DFT results

| Crystal | Space group | Functional | Volume per atom [Å³/atom] | measured |
|---|---|---|---|---|
| Ni2PdCl6 | P-3m1 | hybrid DFT (HSE06) | 24.1 | - |
| Cr3GaMoSe8 | Cm, #8 | DFT-PBE | 20.4 | - |
| potassium hydrogen carbonate (KHCO3) | P1, #1 | PBE0 | 14.0 | - |
| F6InSc | P-31c, #163 | DFT-PBE | 15.2 | - |
| AsK2O6V | P2_1, #4 | DFT (r2SCAN) | 18.0 | - |
| KO9S2V | P2_12_12_1, #19 | DFT (r2SCAN) | 13.7 | volume = 13.48 Å³/atom (diffraction) |
| O6OsTl5 | C2/m, #12 | DFT (r2SCAN) | 17.6 | - |
| BaCo2V2O8 | R-3 | r2SCAN+U | 12.9 | BaCo2V2O8 (I41/acd): volume = 12.53 Å³/atom (diffraction) |
| B4La4Rh7 | Cm, #8 | DFT-PBE | 17.7 | - |
| Cs2MgMnF6 | Fm-3m | r2SCAN+U | 15.4 | - |
| ordered InI0.5Cl0.5 | Amm2, #38 | DFT (r2SCAN) | 34.2 | - |
| Ba2Ni3Pd12Ag2 | R-3m | DFT (r2SCAN) | 17.1 | - |
| RbCuThTe3 | Cmcm | r2SCAN+rVV10 | 34.0 | - |
| (HClO)2(Cl2) | P21/c | r2SCAN+D4 | 19.7 | - |
| Cr2O6Sb | P4_2/mnm, #136 | PBE+U | 10.7 | - |
| Ba2InSbO6 | Fm-3m | DFT (r2SCAN) | 14.2 | - |
| CuPd2Sn | I4/mmm, #139 | DFT (r2SCAN) | 15.3 | - |
| KZn4Sb3 | P-6m2 | DFT-PBE | 27.7 | - |
| FeRhSb4 | P2/m, #10 | DFT (r2SCAN) | 22.0 | - |
| BiNi2ScY4 | I4/mcm, #140 | DFT (r2SCAN) | 24.4 | - |
| Pd3RbTl | R-3m, #166 | DFT (r2SCAN) | 31.0 | - |
| C2ScTi | P6_3/mmc, #194 | DFT (r2SCAN) | 11.4 | - |
| BaO6SrTh2 | P2_1/m, #11 | DFT (r2SCAN) | 17.6 | - |
| Cd3AsCl3 | Pnma | r2SCAN+rVV10 | 26.7 | volume = 26.93 Å³/atom (diffraction) |